Calculations on orthorhombic Mg2ZnTe3 (Cmc21) with HSE yield a calculated direct band gap of 3.02 eV and a calculated Eg^SOC of 2.73 eV. Calculations on Ba4Sb2O (I4mm) with HSE yield a calculated direct band gap of 1.17 eV. With r²SCAN, we obtain for triclinic CaZrGeO5 (P-1) a calculated direct band gap of 4.53 eV. Calculations on tetragonal Mg5SeS4 (I4/mmm) with r²SCAN yield a calculated direct band gap of 3.36 eV. With HSE, we obtain for triclinic LaLuTa2(PO4)4(SO4)2 (P1) a calculated direct band gap of 4.80 eV, a calculated Eg^SOC of 4.75 eV, a mass per unit volume of 3.91 g/cm³ and an energy above the convex hull of competing phases of 53 meV/atom. With HSE, we obtain for tetragonal yttrium titanium oxysulfide (I4/mmm) a calculated direct band gap of 1.96 eV. As measured, it has a band gap of 1.9 eV. Calculations on orthorhombic BaSm2O4 (Pnma) with HSE (remark: 4f levels left out) yield a calculated direct band gap of 4.62 eV. Calculations on RbCa2Ta3O10 (P4/mmm) with HSE yield a calculated direct band gap of 4.10 eV and a calculated Eg^SOC of 3.67 eV. Calculations on orthorhombic SrAu2SiSe4 (I222) with HSE yield a calculated direct band gap of 1.73 eV and a calculated Eg^SOC of 1.30 eV. Calculations on orthorhombic bismuth orthoniobate (Cmc21) with HSE yield a calculated direct band gap of 3.93 eV. When BiNbO4 (P-1) is measured, the optical gap is 3.36 eV (at an unstated temperature, by diffuse reflectance, on a polycrystal). With HSE, we obtain for cubic Sr6NbO8 (Fm-3m) a calculated direct band gap of 1.42 eV. Calculations on hexagonal In2TeSe (P-6m2) with HSE yield a calculated direct band gap of 0.70 eV and a calculated Eg^SOC of 0.58 eV. Calculations on triclinic NaLi3Nb8O22 (P1) with r2SCANh yield a calculated direct band gap of 4.36 eV, a calculated Eg^SOC of 4.09 eV, a mass per unit volume of 4.61 g/cm³ and an energy above the convex hull of competing phases of 36 meV/atom. With HSE, we obtain for tetragonal Ag2ZnSiTe4 (I-42m) a calculated direct band gap of 0.96 eV and a calculated Eg^SOC of 0.72 eV. Calculations on orthorhombic LaMgI5 (Cmcm) with HSE yield a calculated direct band gap of 2.77 eV. Calculations on cubic Sr2AlSbO6 (Fm-3m) with HSE yield a calculated direct band gap of 4.24 eV, a calculated Eg^SOC of 4.24 eV, a mass per unit volume of 5.97 g/cm³ and an energy above the convex hull of competing phases of -3 meV/atom. Calculations on orthorhombic Bi2GeO5 (Cmc21) with HSE yield a calculated direct band gap of 3.87 eV, a calculated Eg^SOC of 3.59 eV, a mass per unit volume of 7.96 g/cm³ and an energy above the convex hull of competing phases of 20 meV/atom. Measurements on Bi2GeO5 (orthorhombic, Cmc21) find an optical gap of 3.35 eV (powder, nanostructure, from absorption edge near 370 nm, nanosheet microflowers, UV-vis diffuse reflectance). With HSE, we obtain for Cu2MgSiSeS3 (Cm) a calculated direct band gap of 2.69 eV. With r2SCAN+U, we obtain for orthorhombic lutetium manganite a calculated direct band gap of 0.56 eV. In the lab, LuMnO3 (P63cm) shows a smallest direct gap of 1.5 eV (film, direct Tauc plot). With HSE, we obtain for tetragonal Ba3Er2O5Te (P4/mmm) (remark: 4f levels left out) a calculated direct band gap of 3.07 eV and a calculated Eg^SOC of 2.81 eV. With HSE, we obtain for monoclinic AgAlP2Se6 (C2) a calculated direct band gap of 2.30 eV. Calculations on orthorhombic BiInSe3 (Cmc21) with HSE yield a calculated direct band gap of 1.73 eV and a calculated Eg^SOC of 1.02 eV. As measured, BiInSe3 (alloy, R-3m) has a band gap of 0.85 eV (film, optical). Calculations on trigonal Li2HfN2 (P-3m1) with HSE yield a calculated direct band gap of 3.87 eV and a calculated Eg^SOC of 2.89 eV. Calculations on Hg4CdS5 (P3m1) with HSE06+D3 yield a calculated direct band gap of 0.70 eV, a calculated Eg^SOC of 0.67 eV, a mass per unit volume of 7.18 g/cm³ and an energy above the convex hull of competing phases of 10 meV/atom.